DFT results

Compound, Symmetry, Functional, Calculated band gap [eV], observed
Al3PSe2S, Cm, r²SCAN+rVV10, 0.00, -
LaBaTe4, C2/m, r2SCAN, 0.00, -
Al2MgO4 spinel, -, r²SCAN+U, 6.20, -
C6O2F4, P2_1/c, r²SCAN+rVV10, 1.79, -
GaIn2N3, Cmc2_1, r2SCAN, 0.65, -
Y2BaO4, Pnma, DD-RSH-CAM with spin-orbit coupling, 6.15, -
TiNb4In, Cmmm, r2SCAN, 0.00, -
tetragonal BiOCl, -, r²SCAN+rVV10, 2.98, band gap 3.46 eV (at an unstated temperature)